Calculated properties

rutile GeO2 [No. 136], +0.8% uniaxial strain along [110]; revM11; computed smallest direct gap: 9.619 eV; vs measured: unstrained GeO2 (rutile, P42/mnm): band gap 4.6 eV (single crystal, spectroscopic ellipsometry)
GaAlAs2 [No. 122], on the lattice of GaAlP2; optB88-vdW; computed band gap: 1.52 eV